Calculations on ScNbO4 (scandium orthoniobate) (space group Cmmm) (+1.5% axial strain in the [100] direction) with DFT-PBE yield a lattice constant a of 6.802 Å, a lattice constant b of 6.922 Å, a lattice constant c of 3.120 Å, a density of 4.564 g/cm³, a mean distance to the nearest neighbour of 2.019 Å and a shortest distance from Nb to its first shell of neighbours of 1.986 Å.

Calculations on Ga5P2As2Sb (space group I-4m2) with PBEsol0 yield a computed band gap of 1.9 eV.

With DFT-PBEsol, we obtain for PbSrF4 (space group R-3m) a computed band gap of 4.5 eV.

Calculations on KAlZr2O6 (space group Amm2) with SevenNet-0 (machine-learned potential) yield a lowest optical phonon at the zone centre (negative if imaginary) of 75.75 cm⁻¹.

With DFT-PBEsol, we obtain for ZrHfSiO6 (space group P2) (at 0.5 GPa) a mean electron effective mass of 0.60 m_e.

With DFT-PBEsol, we obtain for MnCrP8 (space group C2) a net magnetic moment of 0.1 μB/atom.

With DFT-r2SCAN, we obtain for TaCrMoC3 (space group P3m1) (+2% biaxial strain in the (0001) plane, other dimensions held) a net magnetic moment of 0.4 μB/atom.

Calculations on CrTiN2 (space group P4/mmm) with DFT-r2SCAN yield a net magnetic moment of 0.6 μB/atom.

Calculations on schafarzikite-type CoSb2O4 with DFT-PBE yield a formation energy of -1.1 eV/atom.

Calculations on Mn2CoNi (space group P4/mmm) with MACE-MPA-0 (machine-learned potential) yield a volume of 12 Å³/atom.

Calculations on PbTa3C2Ge2 (space group Cmm2) with DFT-r2SCAN yield a density of 9.569 g/cm³, a mean distance to the nearest neighbour of 2.257 Å, a lattice constant a of 6.401 Å, a lattice constant b of 8.728 Å, a lattice constant c of 5.711 Å and a mean distance from the Ta site to its 2 nearest neighbours of 2.027 Å.

With DFT (LDA), we obtain for Ca2Zn3O5 (space group R3m) (remark: doubtful: it includes the strain energy of another functional's geometry) a formation energy of -2.1 eV/atom.

Calculations on fcc platinum (+1.2% isotropic strain within the (111) plane) with BLYP yield a volume of 17 Å³/atom. In experiments on unstrained Pt (Fm-3m), the volume is 15.08 Å³/atom (diffraction).

With rSCAN, we obtain for HfGe2Si3N8 (space group C2) a volume of 11 Å³/atom.

Calculations on IrSn4 (space group Ccce) (+1.5% biaxial strain in the (001) plane, other dimensions held) with DFT-r2SCAN (remark: doubtful) yield an energy relative to the unstrained cell of 6.049 meV/atom.

With DFT-PBEsol, we obtain for Zr4CN3 (space group R-3m) (+2.4% isotropic strain within the (0001) plane) a lattice constant a of 3.321 Å, a lattice constant c of 31.23 Å, a density of 6.997 g/cm³, a mean distance to the nearest neighbour of 2.309 Å, a shortest distance from N to its first shell of neighbours of 2.304 Å and a longest distance from N to its first shell of neighbours of 2.342 Å.